Sr₂HfZrO₆ (P4/mcc) by GGA-PBE => cell length a 5.799 Å, length of lattice vector c 8.372 Å, mass density 6.381 g/cm³, avg. NN distance r_NN 2.201 Å, distance from zirconium to the closest atom in its first coordination shell 2.093 Å, largest Zr–ligand distance in the first coordination shell 2.108 Å
Sn3Se5Te, sheet, on the lattice of Mo3Se5Te by r²SCAN => average DOS within approximately ±0.2 eV of the Fermi level 0.421 states/eV per atom
ordered Cd₀.₅Zn₀.₅S (P3m1), (10-10) in-plane biaxial strain of +1% by GGA-PBEsol => volume 22 Å3/atom
Ge2C (Fd-3m) by GGA-PBE => volume 15 Å3/atom
Na₃V₅O₁₄ (P31m) by PBE+U => net spin moment 0.0 μ_B/atom
In₂Cu (Fm-3m), at 20 GPa, starting from the I4/mmm structure by PBE+D3(BJ) => average DOS within approximately ±0.2 eV of the Fermi level 0.267 states/eV per atom, mean carrier speed at the Fermi energy 13.42 10⁵ m/s, relative enthalpy ΔH vs. the Fm-3m polymorph 0.00 meV per atom
NbWVSi₆ (I4mm) by GGA-PBE => average DOS within approximately ±0.2 eV of the Fermi level 0.289 states/eV per atom
Nb₃ZrO₈ (I-42m), (110) in-plane biaxial strain of -0.75% by GGA-PBE => computed band-gap energy 0.0 eV
nickel monoaluminide (NiAl) (R-3m), (0001) in-plane biaxial strain of +1.6% by GGA-PBE => computed band-gap energy 0.0 eV [experiment: unstrained NiAl (CsCl structure, Pm-3m): band gap 0 eV (metallic, no gap)]
Rb3TaO8 (I-42m), +1.2% uniaxial strain along [100] by PET-MAD-S 1.6 (machine-learned potential) => volume 17 Å3/atom [experiment: unstrained Rb3TaO8 (I-42m): volume 16.76 Å³/atom (diffraction)]
In₂BiF (P4/nmm), (001) in-plane biaxial strain of -2.4% by PBE+D3 => average DOS within approximately ±0.2 eV of the Fermi level 0.256 states/eV per atom
Ru₃Ni₅Ge₂Si₂ (P3m1) by GGA-PBEsol => volume 12 Å3/atom